| Compound | Symmetry | System | Functional | Result | measured |
|---|---|---|---|---|---|
| orthorhombic bismuth zinc oxyborate | Pba2 | - | r2SCAN meta-GGA | bulk elastic modulus 103 GPa | - |
| orthorhombic Ag7Al3 | Amm2 | - | r2SCAN meta-GGA | net spin moment 0.0 Bohr magnetons per atom | - |
| tetragonal CuGaI4 | P-42c | - | r²SCAN+rVV10 | calculated band gap 1.9 eV | - |
| orthorhombic CaTm2O4 | Pnma | - | r2SCAN meta-GGA | formation enthalpy -3.7 eV per atom | - |
| tetragonal Sc4TiN5 | I4/m | - | anisotropic Eliashberg theory in r²SCAN | anisotropic Migdal–Eliashberg critical temperature T_c (r²SCAN, SOC-corrected where applicable) 0.3 K | - |
| alpha-quartz-type iron phosphate | P3_121 | - | Meep, on r²SCAN with the gap of HSE06 | wire grid polariser extinction ratio (ER) at 365 nm 0.0 dB; transmittance of the wire-grid polarizer at 365 nm 96 % | - |
| orthorhombic Ra2Cu3O5 | Cmmm | - | Boltzmann equation in the hybrid HSE06 | ratio of coherences' conductivity κ_C to total lattice thermal conductivity at 300 K (Boltzmann equation, HSE06) 8.99 %; average phonon linewidth-to-frequency ratio at 300 K from the Boltzmann transport equation with HSE06 3.38 % | - |
| zinc-blende GeSi | - | - | r2SCAN meta-GGA | lattice thermal conductivity along the a axis at 300 K from the Boltzmann transport equation with r2SCAN 135.15 W/(m K); b-axis lattice thermal conductivity at 300 K from the Boltzmann transport equation with r2SCAN 135.15 W/(m K); phonon thermal conductivity along the c axis at 300 K from r2SCAN Boltzmann transport calculations 135.15 W/(m K); mean free path above which phonons carry half of the heat at 300 K (Boltzmann transport, r²SCAN) 877.1 nm; isotope-pure κ_ph at T = 300 K, averaged over directions (BTE, r2SCAN) 204.57 W/(m K); Γ_4ph/Γ_total of heat-carrying phonons at 300 K (r2SCAN, BTE) 11.7 % | - |
| orthorhombic Y3AgN | Imma | - | r2SCAN meta-GGA | average volume per atom 22 Å3/atom | - |
| orthorhombic SrZn2O3 | Immm | - | a model fitted to full electron-phonon transport (PBEsol, on bands fitted to HSE06's) | peak directionally averaged thermoelectric power factor for electrons, predicted by a model fit to full matrix elements 2.5 μW/(cm K²) | - |
| monoclinic Sc6SeS5 | C2/m | (10-1) facet | r2SCAN meta-GGA | surface energy σ 0.6 J m-2 | - |
| chalcopyrite copper gallium sulfide | - | temperature: 300 | DFT (PBEsol) | phonon contribution to the thermal conductivity along c at 300 K (Peierls–Boltzmann equation, GGA-PBEsol) 15.69 W/(m K) | thermal conductivity = 9.3 W/(m K) (295 K) |
| tetragonal AgCd2GaO4 | I-4 | - | HSE06 hybrid DFT | average volume per atom 15 Å3/atom | - |
| orthorhombic Y2In3 | Fdd2 | - | isotropic Eliashberg theory in r²SCAN | superconducting critical temperature T_c (isotropic Migdal–Eliashberg, r2SCAN, with any spin–orbit coupling correction) 0.4 K | - |
| tetragonal AgGa5Se8 | P-42m | - | a fit to the RPA's screening (on r²SCAN's bands) | screening parameter 1.20 Å⁻¹ | - |
| orthorhombic Sr2Rh4PtB4 | Fmmm | (133) facet | r2SCAN meta-GGA | surface energy σ 1.6 J m-2 | - |
| chalcopyrite copper aluminum ditelluride | - | temperature: 600, bands: hse06, carriers: holes, doping: 19 | r²SCAN's bands fitted to HSE06's (with spin-orbit coupling) | band gap used in the calculation (HSE06 with spin-orbit coupling) 2.07 eV | - |
| tetragonal YCuAs2 | P4/nmm | (103) facet | r2SCAN meta-GGA | E_vac − E_F 4.1 eV | - |
| tetragonal ZrSn2O6 | P4_2/mnm | - | r2SCAN meta-GGA | calculated band gap 3.2 eV | - |
| tetragonal ScMn2Ga5 | I4/mmm | (116) facet | r2SCAN meta-GGA | surface energy σ 1.2 J m-2 | - |
| hexagonal BaPt | P6_3/mmc | - | r²SCAN+rVV10 | density 9.24 g/cm3; energy relative to competing phases -31 meV/atom; cohesive energy (E_coh) 5.03 eV per atom; Fermi-level density of states 0.24 per eV per atom | - |
| joséite-B (Bi4Te2S) | - | gap: HSE06, wavelength: 193, period: 100, width: 30, height: 150 | Meep, on r²SCAN | wire-grid extinction ratio (ER) at λ = 193 nm 5.0 dB; 193 nm transmittance as a wire-grid polarizer 18 % | - |
| KNaLaTaO5 | P4/nmm | - | HSE06 hybrid DFT | calculated band gap 5.2 eV | - |
| tetragonal MgCdS2 | I-42d | - | HSEsol | calculated E_g^dir 3.17 eV; calculated fundamental gap including spin–orbit effects 3.15 eV; density 3.56 g/cm3; energy relative to competing phases 31 meV/atom | - |